DFT results

DFT-LDA run on S2 Te2 W1 Zr1 (space group P3m1, No. 156) finished: calculated band-gap energy = 0.00 eV
DFT-LDA run on Cu3Ni3Sn2 (space group Fmmm) finished: enthalpy of formation = -0.04 eV/atom
SCAN run on Fe1 Sb2 (space group I4/mcm, No. 140) finished: calculated band-gap energy = 0.00 eV; vs experiment: Fe1 Sb2 (Pnnm): band gap 0.03 eV (single crystal, thermally activated resistivity)
DFT-LDA run on rock-salt TiC (space group Fm-3m), +1.5% uniaxial strain along [110] finished: N(E) within ~0.2 eV of EF = 0.150 states/eV per atom, E_strain = 3.009 meV atom⁻¹, uniaxial stress (+ tensile, − compressive) = 6.711 GPa
LC-ωPBE run on cubic Hf3N4 (space group I-43d, No. 220) finished: calculated smallest valence-to-conduction band gap at the same k-point = 6.771 eV; vs experiment: band gap 1.8 eV (at an unstated temperature, by x-ray absorption and emission)
TM run on Mo1 Nb3 W2 (space group P2/m, No. 10), +0.75% axial strain in the [001] direction finished: N(E) within ~0.2 eV of EF = 0.659 states/eV per atom
GGA-PBEsol run on Ga5Al2As4Sb3 (space group R3m) finished: elastic constant C44 = 31.11 GPa, Poisson's ratio (Hill) = 0.261, empirically estimated Vickers hardness = 5.156 GPa, longitudinal sound velocity vl (polycrystalline) = 4.593 km/s, transverse wave speed cT in a polycrystalline solid = 2.611 km/s, θD from elastic constants = 294.4 K
GGA-PBEsol run on ordered Sn0.2Si0.3Ge0.5 (space group R3m, No. 160), shear strain of +1.5% between the [0001] and [1-100] directions finished: E_strain = 0.638 meV atom⁻¹, shearing stress = 0.565 GPa